According to rVV10, Se4 Sn1 Ta1 (P-6m2) has a volume per atom of 24.5 Å³ per atom. According to PBE, Au1 Hf3 Zn2 (P-3m1) (+3% uniaxial strain along [0001]) has an average DOS within approximately ±0.2 eV of the Fermi level of 0.880 states/eV per atom. According to r2SCAN, ReMoO6 (P2/m) has an average DOS within approximately ±0.4 eV of the Fermi level of 0.206 states/eV per atom. According to r²SCAN+rVV10, w-boron nitride has a volume per atom of 5.9 Å³ per atom. In experiments on BN (F-43m), the volume is 5.91 Å³/atom (diffraction). At the PET-OMat-S (machine-learned potential) level, zinc tin nitride (ZnSnN2) (Pm) shows an energy per atom referenced to the Pna21 atomic arrangement of 48.15 meV atom⁻¹. According to rev-vdW-DF2, Ge2 Sb1 Sc1 Se5 (P3m1) (-0.75% biaxial strain in the (0001) plane) has a volume per atom of 23.9 Å³ per atom. At the rev-vdW-DF2 level, rock-salt cesium fluoride (Fm-3m) (+3% biaxial strain in the (001) plane) shows a volume per atom of 29.0 Å³ per atom. Experimentally, unstrained CsF (Fm-3m) has a volume of 27.11 Å³/atom (diffraction). According to RPBE, FeB-type TiSi (Pnma) has an average DOS within approximately ±0.2 eV of the Fermi level of 0.961 states/eV per atom. According to PBEsol, WN (P63mc) (-2.4% biaxial strain in the (10-10) plane) has a volume per atom of 11.4 Å³ per atom. In the lab, unstrained WN (P-6m2) shows a volume of 10.23 Å³/atom (diffraction). At the PBEsol level, ordered PtGe0.5Si0.5 (P21/m) (+3% biaxial strain in the (010) plane) shows a unit-cell parameter a of 5.830 Å, a unit cell dimension b of 3.507 Å, a cell length c of 6.232 Å, a D_calc of 12.80 g/cm^3, a mean NN distance of 2.463 Å and a shortest center-to-vertex distance in the Si coordination polyhedron of 2.430 Å. At the r2SCAN level, ordered Hf1.5Zr1.5Al3C5 (P3m1) (at 5 GPa) shows an average DOS within approximately ±0.4 eV of the Fermi level of 0.081 states/eV per atom. At the PBEsol level, hcp cobalt (P63/mmc) shows an average DOS within approximately ±0.2 eV of the Fermi level of 0.839 states/eV per atom, a mean Fermi speed of 3.784 10⁵ m/s, a spin polarization ratio near the Fermi energy of -61.18 %, a G_H of 121.0 GPa, an E_Hill of 311.4 GPa and an elastic constant C11 of 412.9 GPa. When Co (P63/mmc) is measured, the shear modulus is 76.8 GPa (single crystal, Voigt-Reuss average of measured single-crystal constants), the Young's modulus is 207 GPa (hcp) and the C11 is 307 GPa (hexagonal, single crystal, 298 K, adiabatic). According to PET-OMat-S (machine-learned potential), Fe7 Ru1 (P-6m2) has a G_H of 121.0 GPa, an E_Hill of 267.3 GPa, an elastic constant C11 of 319.1 GPa, an elastic constant C12 of 54.07 GPa, an elastic constant C13 of 14.37 GPa and an elastic constant C33 of 231.4 GPa. According to rev-vdW-DF2, 1T-tantalum diselenide (P-3m1) (-2.25% biaxial strain in the (0001) plane, other dimensions held) (remark: without LO-TO splitting) has a highest optical phonon frequency at Γ of 269 cm-1. According to PET-OMat-S (machine-learned potential), Ga2 Ge1 Mg1 N4 (I-4) (remark: without LO-TO splitting) has a highest optical phonon frequency at Γ of 667 cm-1. At the PBEsol level, cubic strontium zirconate (+3% biaxial strain in the (111) plane) shows a hole eff. mass (directional harmonic avg.) of 1.305 m₀, an E_strained − E_unstrained of 20.66 meV atom⁻¹ and a mean biaxial stress (tension positive) of 8.015 GPa. At the rev-vdW-DF2 level, C1 Ge1 Sn2 (P3m1) shows a volume per atom of 21.7 Å³ per atom. At the AIREBO (force field) level, a two-dimensional (2D) nanosheet of carbon (C) (+1.5% uniaxial strain in its plane, at right angles to a shortest lattice vector) shows an E_strained − E_unstrained of 5.466 meV atom⁻¹ and a 2D uniaxial stress σ (positive in tension) of 4.753 N/m. At the PBE level, InGaPAs (R3m) (+1% biaxial strain in the (0001) plane) (remark: without LO-TO splitting) shows a highest optical phonon frequency at Γ of 305 cm-1. According to PBEsol, Ti3TaSi8 (Cm) (+1.2% uniaxial strain along [010]) has an average DOS within approximately ±0.4 eV of the Fermi level of 0.334 states/eV per atom, an E_strained − E_unstrained of 1.699 meV atom⁻¹ and a longitudinal stress in uniaxial tension (+) or compression (−) of 3.200 GPa. At the PBE level, N1 O2 Ru1 Sr1 (P4/mmm) shows a magnetic moment per atom of 0.13 μB per atom. At the WC level, Ag1 Al1 Cu2 (F-43m) (at 6 GPa) shows a volume per atom of 13.1 Å³ per atom. At the HSE06@PBE level, ordered Ga1.5Al0.5O3 (Cm) (+3% biaxial strain in the (001) plane) shows a calculated energy band gap of 4.03 eV. In experiments on Ga1.5Al0.5O3 (alloy, monoclinic beta, C2/m), the band gap is 5.15 eV (film, XPS energy loss onset). At the PBE0@PBE level, Ag2 Cl5 Na3 (C2/m) shows a calculated energy band gap of 4.79 eV.